DFT results

spinel CdCr<sub>2</sub>Se<sub>4</sub> (Fd-3m) / optB86b-vdW / volume 22.4 Å³/atom [lab value: volume = 22.07 Å³/atom (diffraction)]
low-temperature GeS<sub>2</sub> (Fdd2) / PBE0 (remark: it relaxed far from the starting structure) / volume 28.8 Å³/atom [lab value: volume = 24.82 Å³/atom (diffraction)]
CsCl-type TlBr (Pm-3m) / r2SCANh / volume 31.9 Å³/atom [lab value: volume = 31.52 Å³/atom (diffraction)]
MgAl<sub>2</sub>O<sub>4</sub> spinel (Fd-3m) / SCAN / volume 9.4 Å³/atom [lab value: volume = 9.42 Å³/atom (diffraction)]
ZrMo<sub>2</sub> Laves phase / revPBE / volume 18.6 Å³/atom [lab value: volume = 18.15 Å³/atom (diffraction)]
A15 Zr<sub>3</sub>Au / DFT (PBE) / volume 21.0 Å³/atom [lab value: volume = 20.64 Å³/atom (diffraction)]
Ti2Ag (I4/mmm) / vdW-DF-cx / volume 16.7 Å³/atom
AlH3 (R-3c) / MS2 / volume 8.2 Å³/atom [lab value: AlH3 (Pnnm): volume = 9.52 Å³/atom (293 K, diffraction)]